First-principles data

K3Y2LuTe6 (space group C2/m) by HSE06 hybrid DFT (remark: doubtful) => electron effective mass m* 0.47 m_e
MoNi5 (space group Cmmm, #65) by DFT-LDA => computed bandgap energy 0.0 eV
Hf3S3Se2Te (space group Cm, #8) by r²SCAN+SOC (remark: doubtful: it includes the strain energy of another functional's geometry) => ΔEf -1.6 eV per atom
NbNiPt (space group C2/c, #15) by GGA-PBEsol => volume 14 Å³ per atom
SrSnPbTe3 (space group Imm2, #44), on the lattice of CaSnPbTe3 by r2SCAN meta-GGA (remark: doubtful) => relative permittivity εr (electronic contribution, averaged over directions) 16.53, long-wavelength refractive index n∞ averaged over polarisation directions 4.066
Al2NP (space group Pmc21, #26), at 4 GPa by r2SCAN meta-GGA => cell parameter a 3.434 Å, b 5.983 Å, c-axis lattice parameter 5.565 Å, theoretical density 2.873 g/cm^3, mean distance to the closest neighbouring atom 2.007 Å, d_min(Al–first shell) 1.895 Å
Mg3ZnGe2O8 (space group Cm) by DFT-LDA (remark: doubtful) => hole effective mass (harmonic mean over directions) 2.139 m_e
ScZrRuCo (space group P4mm, #99), +1.2% biaxial strain in the (100) plane by TPSS => density of electronic states g(E) within roughly 0.2 eV on either side of the Fermi level 0.433 states/eV per atom, average band velocity magnitude at EF 3.335 10⁵ m/s
YAgGa2Al (space group I-4m2) by GGA-PBEsol => B0 93 GPa
brownmillerite Sr2In2O5 (space group Ima2), +0.8% uniaxial strain along [100] by PET-MAD-S 1.6 (machine-learned potential) => strain energy 0.317 meV atom⁻¹, axial stress under uniaxial loading (tensile positive) 0.819 GPa
Zn4Si3GeN8 (space group P1, #1), at 6 GPa by r2SCAN meta-GGA (remark: without LO-TO splitting) => maximum zone-center phonon frequency (no LO-TO splitting) 946 cm^-1
Pb2Hg2Se3Te (space group P3m1) by HSE06 hybrid DFT => electron effective mass m* 0.17 m_e
MnNi7 (space group Fm-3m, #225), -2.25% biaxial strain in the (001) plane by MEAM (force field) (remark: without LO-TO splitting) => maximum zone-center phonon frequency (no LO-TO splitting) 346 cm^-1
AlIn3O4F4 (space group P3m1, #156) by HISS+SOC => volume 14 Å³ per atom
TiZr2S3Se3 (space group P3m1) by rVV10 => volume 23 Å³ per atom
RbNa2H3 (space group Immm, #71) by MACE-MPA-0 (machine-learned potential) => volume 18 Å³ per atom
Zr2Se (space group P63/mmc) by r2SCAN meta-GGA => volume 22 Å³ per atom [measured: Zr2Se (Pnnm): volume 19.91 Å³/atom (diffraction)]
Ca2PtAu (space group Amm2, #38) by PET-OMat-S (machine-learned potential) => ΔEf -0.9 eV per atom
LuWN3 (space group Ama2, #40) by r²SCAN+rVV10 => computed bandgap energy 1.7 eV
Cr2MoVN4 (space group P3m1, #156) by TM => density of electronic states g(E) within roughly 0.2 eV on either side of the Fermi level 0.535 states/eV per atom
AgHg2Ga (space group R3m, #160) by r²SCAN+SOC => volume 20 Å³ per atom
MgCdMn4Te6 (space group P3m1), on the lattice of MgCdZn4Te6 by r2SCAN meta-GGA (remark: without LO-TO splitting) => maximum zone-center phonon frequency (no LO-TO splitting) 300 cm^-1
BaGa3Mg (space group I4mm) by GGA-PBEsol => density of electronic states g(E) within roughly 0.2 eV on either side of the Fermi level 0.435 states/eV per atom
NaMgAgF6 (space group P312, #149), on the lattice of NaMgCuF6 by r²SCAN+SOC (remark: doubtful: a missing or small moment may come from starting with too little spin, or none) => density of electronic states g(E) within roughly 0.2 eV on either side of the Fermi level 1.124 states/eV per atom